[DFT-r2SCAN] Y3Ni2Zn2Si4 (space group C2/m): mass per unit volume = 5.63 g/cm3, energy above the lowest-energy combination of other phases = 39 meV atom⁻¹, crystal binding energy relative to isolated atoms = 4.69 eV atom⁻¹, electronic density of states at the Fermi level N(EF) = 0.26 per eV per atom
[DFT-PBE] CsCuF4 (space group I4/mcm): volume = 21.6 Å3/atom
[DFT-r2SCAN] CaLa2S4 (space group I-42d, tetragonal): bulk modulus K = 67 GPa
[DFT-r2SCAN] SrAl2ThO6 (space group P4/mmm): mass per unit volume = 7.30 g/cm3, energy above the lowest-energy combination of other phases = 40 meV atom⁻¹
[r2SCAN+rVV10] Rb2(N3)I (space group P4/mbm): E_form = -0.74 eV atom⁻¹
[DFT-PBE] TlAlI4 (space group P2_1, monoclinic): volume = 52.8 Å3/atom
[r2SCAN+rVV10] Y2Bi2Th3O12 (space group I4/mmm, tetragonal): net spin moment = 0.00 μB/atom
[r2SCAN+rVV10] BiB3O6 (space group C2): mass per unit volume = 5.19 g/cm3, energy above the lowest-energy combination of other phases = 37 meV atom⁻¹, crystal binding energy relative to isolated atoms = 6.19 eV atom⁻¹; vs experimental value: density 5.033 g/cm³ (α, single crystal)
[r2SCAN+U] Ba2MnFeO6 (space group Cc, monoclinic): mass per unit volume = 6.14 g/cm3, energy above the lowest-energy combination of other phases = 30 meV atom⁻¹
[DFT-PBE] Mn3Fe4Co2Si3 (space group Imm2): mass per unit volume = 7.46 g/cm3, energy above the lowest-energy combination of other phases = 10 meV atom⁻¹, crystal binding energy relative to isolated atoms = 4.95 eV atom⁻¹, electronic density of states at the Fermi level N(EF) = 0.75 per eV per atom
[DFT-PBE] Rh2VGe (space group I4/mmm, tetragonal): mass per unit volume = 9.83 g/cm3, crystal binding energy relative to isolated atoms = 5.62 eV atom⁻¹, electronic density of states at the Fermi level N(EF) = 0.85 per eV per atom
[DFT-PBE] LaTa4B4C (space group Pmmn, orthorhombic): E_form = -0.61 eV atom⁻¹
[r2SCAN+rVV10] BaMg5Sb4 (space group Pmmn): volume = 29.8 Å3/atom
[PBEsol+U+V] Rb2NiMnCl6 (space group P4/mmm, tetragonal), element: Ni: mean Hubbard parameter U from linear-response calculations = 6.80 eV, linear-response inter-site V averaged over the ligands = 0.38 eV, d-state share of the valence band edge calculated with PBEsol+U+V = 4 %
[r2SCAN+U+rVV10] FeCl2 (space group Pnnm, orthorhombic): volume = 20.6 Å3/atom; vs experimental value: FeCl2 (R-3m): volume 21.91 Å³/atom (diffraction)
[RPBE] LaPtCd2 (space group Cmcm, orthorhombic), compare: mixture: GGA-RPBE atomic volume = 24.66 Å3/atom, ΔEf (RPBE) = -0.680 eV atom⁻¹
[an optimally tuned hybrid (PBE-based)] CuBS2 (space group I-42d): tuned short-range Hartree–Fock exchange fraction = 24.9 %, ⟨r²⟩ − ⟨r⟩² of the Wannier function used for tuning = 3.80 Å²
[DFT-r2SCAN] MnSiF6 (space group R-3): volume = 11.9 Å3/atom
[DFT-r2SCAN] CmTa4C5 (space group R-3m, rhombohedral): bulk modulus K = 276 GPa
[DFT-HSE06] ThTiO4 (space group I4_1/amd, tetragonal): net spin moment = 0.00 μB/atom
[r2SCAN+rVV10] NaFe4S4 (space group P1, triclinic): max. atomic moment = 3.07 μB, magnetization = 0.00 T, energy change from FM to the most stable non-FM ordering = -151 meV per magnetic atom
[DFT-r2SCAN] Co8H3 (space group Pbam): net spin moment = 1.23 μB/atom
[r2SCAN+U, with Eu²⁺ and U = 5 eV] EuS2O3 (space group C2/m, monoclinic): position of the lowest unoccupied 4f level (r2SCAN+U) = 11.4 eV, top of the occupied 4f states (r2SCAN+U) = 0.7 eV
[DFT-PBE] AlB2-type TaB2 (space group P6/mmm, hexagonal): mass per unit volume = 12.16 g/cm3, energy above the lowest-energy combination of other phases = -30 meV atom⁻¹, crystal binding energy relative to isolated atoms = 7.53 eV atom⁻¹, electronic density of states at the Fermi level N(EF) = 0.33 per eV per atom; vs experimental value: density 12.54 g/cm³ (hexagonal, theoretical density), cohesive energy 502.9 kcal/mol (derived from formation enthalpy at 298 K)
[r2SCAN+U+rVV10] MnCO3·2H2O (space group C2/c): mass per unit volume = 2.72 g/cm3, energy above the lowest-energy combination of other phases = 24 meV atom⁻¹
[r2SCAN+rVV10] PbCN2 (space group Pnma): mass per unit volume = 6.61 g/cm3, energy above the lowest-energy combination of other phases = 53 meV atom⁻¹, crystal binding energy relative to isolated atoms = 5.07 eV atom⁻¹; vs experimental value: density 6.6 g/cm³ (293 K)
[DFT-PBE] Cs2CaOsO6 (space group Fm-3m): mass per unit volume = 6.06 g/cm3, energy above the lowest-energy combination of other phases = -36 meV atom⁻¹, crystal binding energy relative to isolated atoms = 4.73 eV atom⁻¹
[r2SCAN+rVV10] LiSnBr3 (space group R3c, rhombohedral): valence-band-edge weight projected onto tin s orbitals = 22 %
[DFT-r2SCAN] NaMn5O8 (space group Cm, monoclinic): volume = 11.1 Å3/atom
[r2SCAN+U] CaCrO4 (space group I41/amd): net spin moment = 0.00 μB/atom
[DFT-r2SCAN] YScCu2Zn (space group P4_2/mnm, tetragonal): mass per unit volume = 5.89 g/cm3, energy above the lowest-energy combination of other phases = 76 meV atom⁻¹, crystal binding energy relative to isolated atoms = 3.72 eV atom⁻¹, electronic density of states at the Fermi level N(EF) = 0.91 per eV per atom
[r2SCAN+rVV10] TlHg3O2F3 (space group Cmc2_1, orthorhombic): mass per unit volume = 10.06 g/cm3, crystal binding energy relative to isolated atoms = 2.61 eV atom⁻¹